Task: estimate the PBEsol result for SrLi2GeS2Se2 in C2 (under biaxial strain of -1% in the (001) plane).
Answer: average volume per atom 22 Å^3/atom

Q: What does HISS+SOC give for LaRu2Si2N in I4/mmm?
A: The average volume per atom is 16 Å^3/atom.

When Zn2SiO4 (R-3) is measured, the volume is 12.42 Å³/atom (diffraction).
Task: estimate the HSE06 result for spinel Zn2SiO4.
Answer: average volume per atom 10 Å^3/atom

Task: estimate the MS0 result for SnGe3SSe3 in R3m.
Answer: average volume per atom 23 Å^3/atom

Task: estimate the MS0 result for half-Heusler TiIrAs in F-43m.
Answer: average volume per atom 17 Å^3/atom

Task: estimate the PBEsol result for Nb2RuMo in Pmmm.
Answer: average volume per atom 16 Å^3/atom

Task: estimate the MACE-MPA-0 (machine-learned potential) result for GaGe2Sb in I-42d (P = 3 GPa).
Answer: average volume per atom 25 Å^3/atom

Experiment gives unstrained NiPtF6 (R-3) a volume of 12.00 Å³/atom (diffraction).
Task: estimate the r2SCAN+rVV10 result for NiPtF6 in R-3 (under biaxial strain of -1.5% in the (10-10) plane).
Answer: average volume per atom 11 Å^3/atom